Computed values

r²SCAN+SOC predicts that Mg3Y3Au2Cu (P-62m) (remark: doubtful: it includes the strain energy of another functional's geometry) has an E_form of -0.61 eV/atom.
r²SCAN+rVV10 gives KAg2PSe4 (No. 121) an E_form of -0.46 eV/atom.
r²SCAN+SOC predicts that KRh2As2 (No. 139) (remark: doubtful: it includes the strain energy of another functional's geometry) has an E_form of -0.71 eV/atom.
MACE-MPA-0 (machine-learned potential) predicts that Ti4Nb4Mo4Co3Cu (No. 215) has an E_form of -0.13 eV/atom.
DFT-HSE06 gives rhombohedral In2O3 (remark: doubtful: it includes the strain energy of another functional's geometry) an E_form of -1.65 eV/atom. Measurements on it find a formation enthalpy of -925.92 kJ/mol (α, 298 K).
r²SCAN+D3(BJ) gives ZrSn3Te8 (No. 10) (remark: doubtful: it includes the strain energy of another functional's geometry) an E_form of -0.33 eV/atom.
SG4 gives NbW4S8Se2 (No. 8) (remark: doubtful: it includes the strain energy of another functional's geometry) an E_form of -0.86 eV/atom.
r²SCAN+SOC predicts that Pt5PdCu4 (No. 123) (remark: doubtful: it includes the strain energy of another functional's geometry) has an E_form of -0.12 eV/atom.
rVV10 predicts that a two-dimensional crystal of TaPtSe3Te (No. 8) (1 layer) has an E_form of -0.30 eV/atom.
PET-OMat-S+D3(BJ) (machine-learned potential) predicts that a two-dimensional crystal of ordered W0.2Mo0.8S2 (No. 8) (1 layer) has an E_form of -0.91 eV/atom.
DFT-HSE06 predicts that Ba2CaB2Se3S3 (No. 1) has an E_form of -1.41 eV/atom.
PET-MAD-S 1.6 (machine-learned potential) predicts that Ta4NbMo2 (No. 65) has an E_form of 0.00 eV/atom.
vdW-DF3-opt1 predicts that YScPd2 (No. 225) (remark: doubtful: it includes the strain energy of another functional's geometry) has an E_form of -0.88 eV/atom.
DFT-r2SCAN predicts that Hg3PbTe4 (No. 221) has an E_form of -0.13 eV/atom.
r²SCAN+D3(BJ) predicts that SiSe2 (No. 14) has an E_form of -0.50 eV/atom. Measurements on SiSe2 (Ibam) find a formation enthalpy of -180 kJ/mol, or -0.61 eV/atom (298 K, thermochemical tables).
PET-OMat-S (machine-learned potential) predicts that YNp3Sb4 (No. 221) has an E_form of -0.47 eV/atom.
DFT-r2SCAN gives BaAg2Bi2 (No. 11) (remark: doubtful: it includes the strain energy of another functional's geometry) an E_form of -0.46 eV/atom.
MACE-MPA-0 (machine-learned potential) gives CoPd2 (No. 12) an E_form of 0.01 eV/atom.
rVV10 predicts that Hf2Pt2Se3Te5 (Cm) has an E_form of -0.60 eV/atom.
DFT-HSE06 gives ordered Mg1.5Zn0.5Au (No. 123) (remark: doubtful: it includes the strain energy of another functional's geometry) an E_form of -0.42 eV/atom.
DFT-r2SCAN predicts that Hf3Pd5 (P4/mmm) has an E_form of -0.80 eV/atom.
TPSS predicts that GaAl3As3Sb (P3m1) (remark: doubtful: it includes the strain energy of another functional's geometry) has an E_form of -0.32 eV/atom.
MS-B86bl predicts that V4MnAl (No. 123) (remark: doubtful: it includes the strain energy of another functional's geometry) has an E_form of -0.10 eV/atom.
DFT-r2SCAN gives Cs2Cu2CrTe4 (No. 12) an E_form of -0.64 eV/atom.
r²SCAN+D3(BJ)-ATM gives BaGaAl (No. 187) an E_form of -0.43 eV/atom.
SevenNet-0 (machine-learned potential) gives La2Al2PbGe3 (P3m1) an E_form of -0.47 eV/atom.
DFT-r2SCAN predicts that Ca4Mg (No. 87) has an E_form of -0.01 eV/atom.
DFT-PBEsol gives RuAgF6 (P-31c) an E_form of -1.59 eV/atom.
vdW-DF-cx gives Sc4ZrRh (No. 12) (remark: doubtful: it includes the strain energy of another functional's geometry) an E_form of -0.33 eV/atom.
DFT (LDA) gives InSb2Te4 (R-3m) an E_form of -0.17 eV/atom.
DFT-PBEsol gives Sr8Te3Se3 (C2/m) an E_form of -1.57 eV/atom.
r²SCAN+D3(BJ)-ATM predicts that Mg2HfPt3 (No. 164) has an E_form of -1.00 eV/atom.